Compound  Symmetry  System  Theory  Remark  Mean atomic volume [Å^3/atom]  experiment
tetragonal Au8Ag  I4/mmm, No. 139  -0.5% uniaxial deformation along [110]  DFT (PBEsol)  -  17.1  -
rhombohedral LiBi  R-3m, No. 166  -  DFT-LDA  -  22.6  -
trigonal ordered PtSe1.75Te0.25  P3m1, No. 156  -  r2SCAN+D3(BJ)  -  21.3  -
rhombohedral SbGaSeTe2  R3m, No. 160  under 2 GPa  rev-vdW-DF2  -  26.7  -
monoclinic C12H30I4N2  C2/m, No. 12  under 6 GPa  r2SCAN+D3(BJ)-ATM  -  8.6  C12H30I4N2 (C2/m) at ambient pressure: volume = 11.72 Å³/atom (295 K, diffraction)
monoclinic Bi4SiS4  Cc, No. 9  -  PET-OMat-S (machine-learned potential)  -  30.6  -
monoclinic C4S6  P21/c, No. 14  biaxially strained by -3% in the (010) plane  r2SCAN+D3(BJ)  -  18.7  unstrained C4S6 (P21/c): volume = 19.62 Å³/atom (293 K, diffraction)
triclinic C8H16N2O8S2  P-1, No. 2  under 4 GPa  r2SCAN+D3(BJ)  -  7.8  C8H16N2O8S2 (P-1) at ambient pressure: volume = 9.32 Å³/atom (295 K, diffraction)
orthorhombic ordered Ta0.5Nb0.5O2  Pmn21, No. 31  -  DFT (PBEsol)  -  11.7  -
monoclinic Hf4CoNi3Si4  Pm, No. 6  -  DFT (r2SCAN)  -  14.3  -
IrGe2  Fm-3m  -  DFT (r2SCAN)  -  17.3  -
MoTaS2Se2  P-6m2  +1.6% biaxial strain in the (0001) plane  r2SCAN+D3(BJ)  -  20.4  -
rhombohedral P2O3 (phosphorus trioxide)  R3m, No. 160  -  vdW-DF2  -  17.6  P2O3 (P21/m): volume = 16.60 Å³/atom (diffraction)
monoclinic Pb2Sn3O8  C2/m, No. 12  -  DFT (r2SCAN)  -  15.7  -
cubic MoCo  Pm-3m, No. 221  -  DFT (PBEsol)  not the ground state  13.0  -
trigonal HfNbPtS6  P3m1, No. 156  -  r2SCAN+D3(BJ)  -  20.1  -